Simulation summary

1. Rb3Ca2VMo2O12 (Cc): r²SCAN formation energy -2.6 eV atom⁻¹
2. Re4Al3 (R-3): r²SCAN formation energy 0.0 eV atom⁻¹
3. Ag2Ti2VO6(PO4) (C2): r²SCAN+rVV10 formation energy -2.4 eV atom⁻¹
4. MgAl2Ti5N9H2 (R3m): r²SCAN formation energy -1.4 eV atom⁻¹
5. ordered Ge0.75Si0.25S2 (Cc): optB86b-vdW formation energy -0.4 eV atom⁻¹
6. Ta3Be2AlC (Fd-3m): r²SCAN formation energy -0.4 eV atom⁻¹
7. CoScI (F-43m): r²SCAN formation energy 0.1 eV atom⁻¹
8. K2CoPt2S4 (C2/m): r²SCAN formation energy -0.8 eV atom⁻¹
9. Ag2VO2(AsO4) (P-1): r²SCAN+rVV10 formation energy -1.5 eV atom⁻¹
10. LuHf2B2N2 (R-3m): optB86b-vdW formation energy -1.6 eV atom⁻¹
11. La2Sn2O7 pyrochlore: HSE06 formation energy -2.6 eV atom⁻¹; vs observed: formation enthalpy = -3091 kJ/mol (drop solution calorimetry with the oxides' enthalpies)
12. BaSr2Hf6N9 (P-31m): r²SCAN formation energy -1.7 eV atom⁻¹
13. Th2InN (P4/nmm): r²SCAN formation energy -1.0 eV atom⁻¹
14. ordered Dy2MgHf0.5Zr0.5O6 (P-1): r²SCAN+rVV10 formation energy -3.7 eV atom⁻¹
15. La3YW4B16 (Pm): r²SCAN formation energy -0.5 eV atom⁻¹
16. La3Ni2TaO9 (P21/c): r²SCAN+U formation energy -3.1 eV atom⁻¹